Computed values

ordered In0.6Al0.4P0.4Sb0.6 (R3m); DFT (r2SCAN); ΔEf: -0.25 eV per atom
TaNbGe (Fmmm), -1% uniaxial strain along [001]; hybrid DFT (HSE06); calculated electronic band gap: 0.00 eV
ReRh2 (Cmcm); PET-OMat-S (machine-learned potential); atomic volume: 14.2 A^3/atom
zirconium tetrachloride (I-42m), at 2 GPa; HISS; calculated electronic band gap: 6.13 eV
RbScC2O6 (R-3); r2SCAN+D3(BJ)-ATM (remark: doubtful: it includes the strain energy of another functional's geometry); ΔEf: -2.31 eV per atom
Cs3RbS2 (P-4m2); DFT-PBEsol; reciprocal of the direction-averaged inverse hole effective mass: 1.921 m_0; isotropic shear modulus μ (Hill approximation): 6.55 GPa; Hill Young's modulus EH: 17.30 GPa; single-crystal elastic constant C11: 24.42 GPa; single-crystal elastic constant C12: 13.96 GPa
3R-TaS2 (R3m), +2% biaxial strain in the (0001) plane; rVV10; atomic volume: 20.7 A^3/atom [experiment: unstrained TaS2 (Fmm2): volume = 35.06 Å³/atom (diffraction)]
W2SO5 (P4mm), +0.5% biaxial strain in the (110) plane; MACE-MPA-0 (machine-learned potential) (remark: doubtful: it relaxed to a cell whose proportions differ from the given one's by over 8%); strain energy: -1.402 meV per atom; mean in-plane normal stress in the tension-positive convention: 0.680 GPa
VRhGe (F-43m); DFT-PBEsol; single-crystal elastic constant C44: 77.57 GPa; polycrystalline Poisson's ratio ν (Hill average): 0.351; longitudinal acoustic velocity (polycrystalline average): 5.811 km/s; transverse elastic wave velocity in the polycrystal: 2.783 km/s; elastic Debye temperature θD: 372.4 K
Pd2InMg (Fm-3m); hybrid DFT (HSE06); near-Fermi-level density of states (DOS, window half-width ≈ 0.2 eV): 0.310 states/eV per atom; avg. Fermi velocity vF: 11.66 10⁵ m/s
K2TlInCl8 (I-4); sX-LDA; calculated electronic band gap: 3.61 eV
ZnAgIn (P4/nmm); DFT-PBEsol (remark: without LO-TO splitting); ω_max(Γ): 180 1/cm
CuAlSn2O6 (R3); HSEsol; atomic volume: 10.6 A^3/atom
SrMg4O5 (C2/m); DFT (r2SCAN); ⟨ε∞⟩: 3.219; n∞ (orientational average): 1.794
SnB2O3Cl2 (P31m); r2SCAN+rVV10; ΔEf: -1.73 eV per atom
Cu2ZnSnO4 (C2/m); DFT-PBEsol; lowest zone-center optical phonon frequency (negative if imaginary): 79.73 1/cm
NaAlSe2 (C2/c), -1.6% biaxial strain in the (001) plane; DFT (r2SCAN); lowest zone-center optical phonon frequency (negative if imaginary): 63.38 1/cm
MgAs4 (P2_1/c); PET-MAD-S 1.6+D3(BJ) (machine-learned potential); elastic Debye temperature θD: 295.3 K
Ca2CuAl7 (P4mm); DFT-PBEsol; incompressibility: 68 GPa
HfTaNb (Imma); DFT-PBEsol (remark: doubtful); electron-phonon coupling strength λ: 1.382; conduction-electron mean free path at 300 K: 1.030 nm [experiment: HfTaNb (alloy, Im-3m): electron–phonon coupling constant = 0.868 (by McMillan's formula, McMillan formula)]
Mg2SeTe (R-3m); DFT (r2SCAN); reciprocal of the direction-averaged inverse hole effective mass: 0.346 m_0; energy difference ΔE with respect to the R3m phase: 49.45 meV per atom
YScInN3 (P3m1), -0.75% biaxial strain in the (10-10) plane; DFT (r2SCAN); strain energy: 1.887 meV per atom; mean in-plane normal stress in the tension-positive convention: -2.976 GPa
TiNbZn (Imm2); MACE-MPA-0 (machine-learned potential) (remark: doubtful: it relaxed to a cell whose proportions differ from the given one's by over 8%); lowest zone-center optical phonon frequency (negative if imaginary): 141.8 1/cm
HfMoS2Te2 (P-6m2); rVV10; ΔEf: -0.83 eV per atom
Sb2Al2N3P (P3m1); DFT (r2SCAN); mass density: 4.974 g/cm3; nearest-neighbor distance averaged over all atoms: 2.131 Å; a: 3.118 Å; c: 14.69 Å; average distance from the Sb site to the atoms in its nearest-neighbour shell: 2.598 Å
ScPtCo2 (P4/mmm), at 10 GPa; mBEEF; total magnetic moment per atom: 0.69 Bohr magnetons per atom
ordered Y2In1.5Ga0.5Se (Pm); DFT (r2SCAN); atomic volume: 25.1 A^3/atom
ordered Mg1.5Hg0.5IrCu3 (R3m); BEEF-vdW; atomic volume: 15.5 A^3/atom
WPtCu (P4/nmm), -2% biaxial strain in the (110) plane; DFT (r2SCAN); calculated electronic band gap: 0.00 eV
HfSe2Cl2 (P-1); HSE06+D3; atomic volume: 25.6 A^3/atom
ordered CdSn0.5Si0.5As2 (I-4); DFT (r2SCAN) (remark: doubtful: two programs disagree under PBEsol); ΔEf: -0.20 eV per atom
La2GaSbTe6 (Cm); rVV10 (remark: doubtful); electron effective mass: 0.39 m_0